Calculated properties

DFT (LDA) predicts that β-InSe (space group P63/mmc) (remark: without LO-TO splitting) has a highest optical phonon frequency at Γ of 236 cm⁻¹. Measurements on it find a highest zone-centre phonon of 227 cm⁻¹ (micro-Raman at room temperature).
SevenNet-0 (machine-learned potential) predicts that In₄AlN₅ (space group I4/mmm, #139) (remark: without LO-TO splitting) has a highest optical phonon frequency at Γ of 594 cm⁻¹.